Computed values

tetragonal LaCoIn₅ in P4/mmm, #123
functional: SCAN+rVV10
calculated band gap: 0.00 eV

orthorhombic Ba₂PtO₄ in Pbam, #55
functional: revM11
calculated band gap: 7.66 eV

monoclinic Cu₂CdGeSe₃Te in Cm, #8
functional: HSE06
calculated band gap: 0.81 eV

TlHfS2Cl in P21/m
functional: PBEsol
calculated band gap: 1.16 eV

cubic PbTaO₃ in Pm3̄m, #221
functional: vdW-DF3-opt1
calculated band gap: 0.00 eV

InAsO4 in I41/a, on the lattice of BiAsO4
functional: r2SCAN
calculated band gap: 0.99 eV

RhAl in P2/m
functional: rev-vdW-DF2
calculated band gap: 0.00 eV

cubic K₂GeH₆ in Fm3̄m, #225
functional: mBEEF
calculated band gap: 1.67 eV

CuC2N3 in Cmcm, +2% biaxial strain in the (010) plane, other dimensions held
functional: HISS
calculated band gap: 4.42 eV

In3GaP3As in Cm, +2.4% biaxial strain in the (001) plane, other dimensions held
functional: GW (G₀W₀@r²SCAN)
calculated band gap: 0.79 eV

Sn7Se5Te2 in R-3m, +2.25% shear strain between [11-20] and [0001]
functional: HSE06
calculated band gap: 0.00 eV

cristobalite-type GeO₂ in P4₁2₁2, #92, biaxially strained by +1% in the (110) plane
functional: PBE0
calculated band gap: 6.20 eV
experimental value: unstrained GeO2 (rutile, P42/mnm): band gap = 4.6 eV (single crystal, spectroscopic ellipsometry)

trigonal SnGe₁₂Si₃ in P3m1, #156, biaxially strained by -3% in the (0001) plane
functional: HISS
calculated band gap: 0.31 eV

hexagonal LaPt₃Al₂ in P6/mmm, #191, +2.25% shear, axes [0001] and [112̄0]
functional: HSE06
calculated band gap: 0.00 eV

orthorhombic BeCdSeTe in Pmm2, #25, biaxially strained by +0.5% in the (100) plane
functional: HISS
calculated band gap: 2.12 eV

orthorhombic W₂RuCu in Cmmm, #65, constrained to the W₂RuPt lattice
functional: HSE06
calculated band gap: 0.00 eV

tetragonal SrZnSi₃ in I4mm, #107
functional: HSE06
calculated band gap: 0.00 eV

cubic ZrCoBi in F4̄3m, #216, ε_[110] = -1%, uniaxial
functional: DSH+SOC
calculated band gap: 0.79 eV

rhombohedral HfS₂ in R3̄m, #166
functional: r²SCAN+D3(BJ)
calculated band gap: 1.28 eV
experimental value: HfS2 (P-3m1): band gap = 1.9 eV

orthorhombic NaNO₃ in Pmmn, #59
functional: r²SCAN+rVV10
calculated band gap: 3.26 eV

tetragonal AuB in I4/mmm, #139
functional: r2SCAN
calculated band gap: 0.00 eV

tetragonal GeSi₃ in I4̄2d, #122, ε_[100] = -3%, uniaxial
functional: r2SCAN
calculated band gap: 0.31 eV

monoclinic BaCu₂Sn₂ in C2/m, #12
functional: HSEsol+SOC
calculated band gap: 0.00 eV

monoclinic Lu₂Si₂O₇ in C2/m, #12
functional: HSE06
calculated band gap: 6.51 eV
experimental value: optical gap = 7.15 eV (10 K, exciton peak in synchrotron VUV luminescence excitation)